Calculated properties

PtVMoS6 (Cm), P = 1 GPa by DFT (LDA) → near-Fermi-level density of states (DOS, window half-width ≈ 0.2 eV) 0.342 states/eV per atom
Cr2S2ClI (Pmm2) by PBEsol+DMFT → largest persistent d-electron local moment in the paramagnet 3.149 μB, max. d-shell μ_inst 3.360 μB
C5H6IN3O2 (P212121), P = 2 GPa by r2SCAN+D3(BJ) → largest O–ligand distance in the first coordination shell 1.231 Å, volumetric strain -10.58 %
CoPt3GeSi3 (Pm), -0.8% biaxial strain in the (010) plane by DFT (r2SCAN) → near-Fermi-level density of states (DOS, window half-width ≈ 0.2 eV) 0.266 states/eV per atom, energy relative to the unstrained structure 1.527 meV per atom, mean biaxial stress (tension positive) -2.141 GPa
Ba2FeH6 (Fm-3m) by DFT (PBEsol) → hole effective mass (harmonic mean over directions) 6.380 m_0, G_VRH 21.71 GPa, Hill-averaged Young's modulus 56.45 GPa, elastic stiffness coefficient c11 87.75 GPa, elastic stiffness coefficient c12 26.58 GPa
Rb2Na3Br5 (C2/m) by B1WC → calculated E_gap 5.10 eV
KSbF6 (Fm-3m) by hybrid DFT (HSE06) → calculated lowest direct band-gap energy E_dir 7.457 eV
C2H6Hg (P21/c) by r2SCAN+D3(BJ) → cell length a 3.855 Å, unit-cell parameter b 7.539 Å, crystal density 4.005 g/cm^3, mean distance to the closest neighbouring atom 1.203 Å, β (conventional cell) 117.1 deg, smallest first-neighbour distance of mercury 2.104 Å
SrLaFe2O5 (P4/mmm) by hybrid DFT (HSE06) → net magnetic moment μ 1.00 μB/atom
C14H14N4O6 (P-1), uniaxial strain ε = +2.4% along [010] by HSE06+D3 → cell length a 3.703 Å, unit-cell parameter b 7.608 Å, c-axis length 12.23 Å, crystal density 1.623 g/cm^3, mean distance to the closest neighbouring atom 1.135 Å, smallest first-neighbour distance of oxygen 1.240 Å; vs measured: C14H14N4O6 (P-1): a = 3.671, b = 7.603, c = 12.478 Å (single crystal, 100 K, single-crystal X-ray diffraction, on the paper's own axes)
C5H5NS3 (P-1) by r2SCAN+D3(BJ) → crystal density 1.696 g/cm^3, mean distance to the closest neighbouring atom 1.288 Å, cell length a 3.843 Å, unit-cell parameter b 6.427 Å, c-axis length 14.43 Å, first-shell ⟨d⟩ at the S site 1.587 Å
Ti4CoGa3 (P4/mmm) by r2SCAN+rVV10 → near-Fermi-level density of states (DOS, window half-width ≈ 0.2 eV) 0.774 states/eV per atom
ZrTiMn2Co2 (C2221) by MACE-MPA-0 (machine-learned potential) → bulk modulus B 126 GPa
Pb2Hg3Se2Te3 (C2/m) by DFT (r2SCAN) → volume 29.4 Å3/atom
P3-type NaVS2 by DFT (PBEsol) (remark: not the ground state) → cell length a 3.506 Å, c-axis length 19.88 Å, crystal density 3.250 g/cm^3, mean distance to the closest neighbouring atom 2.520 Å; vs measured: a = 3.346, c = 21.02 Å (diffraction)
NiCuPt (Imma), P = 4.5 GPa by DFT (PBEsol) → volume 11.9 Å3/atom